## B1 iron(II) oxide, +2.4% (111) biaxial strain
WC results
average DOS within approximately ±0.2 eV of the Fermi level: 0.654 states/eV per atom
average vF: 2.908 10⁵ m/s
near-EF spin polarization: -99.07 %
largest local spin magnetic moment μ_spin: 3.417 μ_B
elastic strain energy: 6.370 meV/atom
mean biaxial stress (tension positive): 4.393 GPa
measured: FeO (Fm-3m): ordered moment 4.03 μB (for Fe, for the composition Fe₀.₉₉O, at 8 K, by neutron diffraction, on a powder)